DFT results

SevenNet-l3i5 (machine-learned potential) predicts that NbRu2Ag [Fm-3m] (remark: without LO-TO splitting) has a maximum zone-center phonon frequency (no LO-TO splitting) of 211 cm-1.

MACE-MPA-0 (machine-learned potential) predicts that CaCo2HfO6 [R32] (remark: without LO-TO splitting) has a maximum zone-center phonon frequency (no LO-TO splitting) of 537 cm-1.

GGA-PBEsol predicts that HfWO5 [Pmma, orthorhombic] (remark: without LO-TO splitting) has a maximum zone-center phonon frequency (no LO-TO splitting) of 965 cm-1.

GGA-PBEsol predicts that CdLiBi [P4/nmm] (remark: without LO-TO splitting) has a maximum zone-center phonon frequency (no LO-TO splitting) of 306 cm-1.

PET-OMat-S (machine-learned potential) gives Ga2AlAs3 [Imm2, orthorhombic] (+1.6% biaxial strain in (001), no Poisson relaxation) (remark: without LO-TO splitting) a maximum zone-center phonon frequency (no LO-TO splitting) of 332 cm-1.

PET-OMAD-S (machine-learned potential) predicts that CuSbSe2 (copper antimony diselenide) [P3m1, trigonal] (remark: without LO-TO splitting) has a maximum zone-center phonon frequency (no LO-TO splitting) of 234 cm-1. Experiment gives CuSbSe2 (Pnma) a highest zone-centre phonon of 223.1 cm⁻¹ (film, far-infrared FTIR).

GGA-PBEsol gives wurtzite cadmium telluride [P63mc, hexagonal] (ε_biax = -0.8% in the (0001) plane) (remark: without LO-TO splitting) a maximum zone-center phonon frequency (no LO-TO splitting) of 146 cm-1. Experimentally, unstrained CdTe (F-43m) has a highest zone-centre phonon of 141 cm⁻¹ (Raman scattering).

PET-OMat-S (machine-learned potential) gives Li2O [Pn-3m] (remark: without LO-TO splitting) a maximum zone-center phonon frequency (no LO-TO splitting) of 722 cm-1. Measurements on Li2O (antifluorite, Fm-3m) find a highest zone-centre phonon of 520 cm⁻¹ (powder, Raman spectroscopy).